Simulation summary

[GGA-PBE] B4N2AsP(11-20) slab in R3m, film 5.9 angstroms in thickness: calculated energy band gap = 0.85 eV
[PBE0] SnPb3S4 in Pm-3m (remark: doubtful: the run may have ended in a false, metastable or unconverged electronic or spin state): calculated energy band gap = 0.00 eV
[PBE+D3] GeSiO4 in Cmmm, (010) surface, 9.3 Å film: calculated energy band gap = 1.84 eV
[LDA] Sc2AlN3 in C2/m: calculated energy band gap = 0.21 eV
[revPBE+D3(BJ)] KNaGeF6 in F-43m, (110) surface, 11.7 Å film: calculated energy band gap = 5.26 eV
[HSE06] AlNbO4 in I-4m2: calculated energy band gap = 3.06 eV
[PBE+D3] ordered Ga0.5Al0.5N in Pmn21: calculated energy band gap = 3.05 eV
[PBE0@PBE] Li2AgBr3 in C2/m, (010) surface, 6.0 Å film: calculated energy band gap = 4.79 eV
[PW91] Ga3P2As in I-4m2: calculated energy band gap = 1.49 eV
[r²SCAN+D3(BJ)] rock-salt LaSe(110) slab in Fm-3m, film 4.3 angstroms in thickness: calculated energy band gap = 0.00 eV; vs expt.: bulk LaSe (NaCl type, Fm-3m): band gap = 0 eV (a metal, no gap)
[GGA-PBE] HfO2 in Pbca, (001) surface, 5.1 Å film: calculated energy band gap = 2.80 eV; vs expt.: bulk HfO2 (phase not stated): band gap = 5.8 eV
[HSE06@PBE] skippenite (Bi2Se2Te): calculated energy band gap = 0.95 eV; vs expt.: Bi2Se2Te (alloy, R-3m): band gap = 0.25 eV (ARPES at 10-80 K)
[HSE06@PBE] monoclinic Ga2S3(010) slab in Cc, film 6.4 angstroms in thickness: calculated energy band gap = 3.11 eV; vs expt.: bulk Ga2S3 (Cc): band gap = 3.2 eV
[r²SCAN] rock-salt LiBr(001) slab, film 8.3 angstroms in thickness: calculated energy band gap = 5.69 eV; vs expt.: bulk LiBr (rock salt, Fm-3m): band gap = 7.6 eV (mostly low-temperature values)
[LDA] ordered Ga0.2Al0.8As in I-4: calculated energy band gap = 1.36 eV
[GGA-PBEsol] YLuAl2O6 in R3: calculated energy band gap = 4.08 eV